First-principles data

When trigonal C2 S2 Sc3 Y1 (#156) is calculated with HSE06, the calculated widest gap near the Fermi level is 0.508 eV and the calculated gap between filled and empty levels is 0.508 eV.
We ran HSE06 on Sr substituting for Ba in Ba2BiSbO6 (R-3) (1 in 8) and found that its calculated widest gap near the Fermi level is 2.975 eV and its calculated gap between filled and empty levels is 2.975 eV.
We ran TASK on Cd2ZnS3 (Cm) and found that its calculated widest gap near the Fermi level is 2.887 eV and its calculated gap between filled and empty levels is 2.887 eV.
We ran HSE06 on Lu substituting for Ba (site 2 of 2) in Ba4NiSbO8 (P2/m) (1 in 8) and found that its calculated widest gap near the Fermi level is 2.467 eV, its calculated gap between filled and empty levels is 0.000 eV, its net spin moment of the cell is 3 μB and its largest spin moment on one atom is 1.522 μB.
We ran HSE06 on orthorhombic ordered Cs0.2Rb0.8I (#71) and found that its calculated widest gap near the Fermi level is 4.789 eV and its calculated gap between filled and empty levels is 4.789 eV.
When the Mg_{Li} defect in tetragonal Cs1 Hg1 Li1 Se2 (#119) (1/5 substitution) is calculated with HSE06, the calculated widest gap near the Fermi level is 1.621 eV and the calculated gap between filled and empty levels is 0.000 eV.
We ran HSE06 on the V_{Zn}^0 defect (site 2 of 3) in monoclinic Mg3 S4 Se2 Zn3 (#8) (36-site supercell) and found that its calculated widest gap near the Fermi level is 2.227 eV and its calculated gap between filled and empty levels is 2.227 eV.
We ran r2SCAN on V substituting for Mo in Sr2MoO5 (C2/m) (1 in 4) and found that its calculated widest gap near the Fermi level is 2.984 eV and its calculated gap between filled and empty levels is 0.000 eV.
When Zn substituting for Ga (site 6 of 6) in Ga6AlP2As5 (Cm) (1 in 12) is calculated with r2SCAN, the calculated widest gap near the Fermi level is 1.339 eV and the calculated gap between filled and empty levels is 0.000 eV.
When Bi substituting for Si in Ca3SiO (Pm-3m) (1 in 7) is calculated with HSE06, the calculated widest gap near the Fermi level is 0.514 eV and the calculated gap between filled and empty levels is 0.000 eV. Measurements on undoped Ca3SiO (Pnma) find a band gap of 0.87 eV (powder, diffuse reflectance).
We ran DD-PBE0 on the Pd_{Cd} defect in orthorhombic Ag2 Cd1 S4 Si1 (#31) (1/4 substitution) (remark: doubtful) and found that its calculated widest gap near the Fermi level is 1.096 eV. In experiments on undoped Ag2 Cd1 S4 Si1 (Pmn21), the band gap is 2.56 eV (powder, diffuse reflectance).
We ran DD-RSH-CAM on the Ga_{Mn} defect in tetragonal Ag2 I4 Mn1 (#111) (1/4 substitution) (remark: doubtful) and found that its calculated widest gap near the Fermi level is 1.516 eV.
When the V_{Se}^0 defect (site 1 of 3) in orthorhombic Se2 Te1 Zn3 (#21) (24-site supercell) is calculated with HSE06, the calculated widest gap near the Fermi level is 2.160 eV and the calculated gap between filled and empty levels is 2.160 eV.
When rhombohedral Co3 Rh1 Sb12 (#148) is calculated with HSE06, the calculated widest gap near the Fermi level is 0.528 eV and the calculated gap between filled and empty levels is 0.528 eV.
We ran HSE06 on Be substituting for Ge in Zr3GeO8 (I-42m) (1 in 4) (remark: doubtful: the cell isn't fully relaxed) and found that its calculated widest gap near the Fermi level is 2.940 eV, its calculated gap between filled and empty levels is 0.751 eV, its net spin moment of the cell is 0.000 μB and its largest spin moment on one atom is 0.414 μB.
When orthorhombic ordered InP0.75As0.25 (#24) is calculated with r2SCAN+D4, the calculated widest gap near the Fermi level is 0.777 eV and the calculated gap between filled and empty levels is 0.777 eV.